DFT results

compound, symmetry, theory, result, measured
BaZnO2, P3121, HISS, V/N 17 A^3/atom, volume 17.00 Å³/atom (diffraction)
Cs3SO4F, P-43m, GGA-PBEsol, bulk modulus B 27 GPa, -